GFN1-xTB (tight binding) predicts that Ga3Al2P4Sb in No. 160 (-0.75% (11-20) biaxial strain) has a volume of 23 Å³/atom.
PET-OMat-S (machine-learned potential) predicts that Fe2CoMn3 in No. 10 has a volume of 11 Å³/atom.
HSE06 gives Sr3VN3 in No. 63 a volume of 19 Å³/atom.
vdW-DF-cx predicts that antifluorite Mg2Pb has a volume of 27 Å³/atom. In experiments on it, the volume is 26.38 Å³/atom (293 K, diffraction).
PBEsol gives AgNi8In3 in No. 160 (at 7.5 GPa) a volume of 13 Å³/atom.
PET-MAD-S 1.6+D3(BJ) (machine-learned potential) gives As4Se2S3 in No. 15 (-1.2% [100] uniaxial strain) a volume of 25 Å³/atom.
PET-OMat-S (machine-learned potential) predicts that kesterite-type Cu2ZnGeS4 (-1% [110] uniaxial strain) has a volume of 19 Å³/atom.
PET-MAD-S 1.6 (machine-learned potential) predicts that MgZn3S2Te2 in R3m has a volume of 25 Å³/atom.
CHGNet 0.3.0 (machine-learned potential) gives W4BC in P2/c (-1.5% biaxial strain in the (100) plane) a volume of 13 Å³/atom.
EAM (force field) predicts that B2 MoW has a volume of 16 Å³/atom.
PBEsol predicts that MgTa2O6 in No. 12 has a volume of 12 Å³/atom. When MgTa2O6 (P42/mnm) is measured, the volume is 11.38 Å³/atom (diffraction).
optPBE-vdW predicts that CaOF in No. 12 has a volume of 14 Å³/atom.
PBEsol predicts that Sc3CuO in No. 63 (+2% [100] uniaxial strain) has a volume of 16 Å³/atom.
rev-vdW-DF2 predicts that Tl2Te5 in No. 36 has a volume of 35 Å³/atom.
PBEsol gives Rb2CuNiCl6 in P-3m1 (-1% biaxial strain in the (0001) plane) (remark: doubtful) a volume of 23 Å³/atom.
PBEsol gives HfSeH2 in R3m a volume of 12 Å³/atom.
r2SCAN predicts that Nb2Co2SiGe in No. 115 has a volume of 15 Å³/atom.
LDA gives SnTaMoS6 in No. 156 (at 4.5 GPa) a volume of 17 Å³/atom.
PET-OMat-S (machine-learned potential) predicts that Na4GaBr5 in No. 12 has a volume of 29 Å³/atom.
PET-OMat-S (machine-learned potential) predicts that Li2TlAsS4 in I-42m (+1% biaxial strain in the (100) plane) has a volume of 24 Å³/atom.
r2SCAN gives NbO in No. 129 a volume of 12 Å³/atom. In experiments on NbO (Pm-3m), the volume is 12.44 Å³/atom (diffraction).
SevenNet-0 (machine-learned potential) gives Li2VF6 in P-31m a volume of 11 Å³/atom.
HSE06 gives Ni2GeS4 in No. 227 (-1.5% (001) biaxial strain) (remark: doubtful: the cells may differ in a second way, such as a distortion that only some of them made, so their differences needn't come from the stated change) a volume of 19 Å³/atom.
SevenNet-l3i5 (machine-learned potential) gives Pb4Cd2Te5Se in C2/m (-2% biaxial strain in the (001) plane) a volume of 32 Å³/atom.